- Cu₂GaAlO₄ (space group No. 164): r2SCAN+rVV10 K_0 186 GPa
- MgO (space group No. 136), uniaxially strained by -1% along [001]: LAK theoretical lowest direct bandgap 4.294 eV [experiment: unstrained MgO (Fm-3m): band gap 7.77 eV (reflectance)]
- MgSe₂O₅ (space group No. 15): DFT (PBEsol) (remark: without LO-TO splitting) highest optical phonon frequency at Γ 851 cm^-1
- Y₂Cl₃ (space group No. 12): DFT (PBE) cell volume per atom 27 Å^3/atom
- ordered Hf₀.₆Zr₀.₄O₂ (space group No. 166), at p = 16 GPa: WC theoretical band gap 3.6 eV
- ScHfFe₄ (space group No. 216): DFT (PBEsol) magnetic moment 0.9 Bohr magnetons per atom
- ZnMnTe2 (space group Cm): DFT (PBEsol) theoretical band gap 0.8 eV [experiment: ZnMnTe2 (alloy, F-43m): optical gap 2.0 eV (UV-vis-NIR absorption edge)]
- CoGa₂O₄ (space group No. 227): DFT (PBEsol) (remark: doubtful: it includes the strain energy of another functional's geometry) E_form -1.6 eV/atom
- skutterudite SrOs₄Sb₁₂: PET-OMAD-S (machine-learned potential) Hill-averaged shear modulus G_H 42.87 GPa, E_Hill 111.4 GPa, elastic stiffness c11 173.1 GPa, elastic stiffness c12 52.06 GPa, elastic stiffness c44 33.94 GPa, Hill-averaged Poisson ratio 0.299
- LiSrN (space group No. 131): DFT (PBEsol) elastic stiffness c33 115.3 GPa, elastic stiffness c44 26.56 GPa, Hill-averaged Poisson ratio 0.280, polycrystalline longitudinal sound velocity 5.443 km s⁻¹, v_t (polycrystal) 3.010 km s⁻¹, elastic Debye temperature θ_D 382.3 K
- SiO₂ (space group No. 70), +1% strain along the [100] axis, no transverse cell relaxation: non-SCC DFTB (tight binding) strain-induced change in total energy 0.798 meV atom⁻¹, σ (uniaxial, tension positive) 1.958 GPa
- AsNbO₄ (space group No. 33): HSE06@PBE theoretical lowest direct bandgap 4.571 eV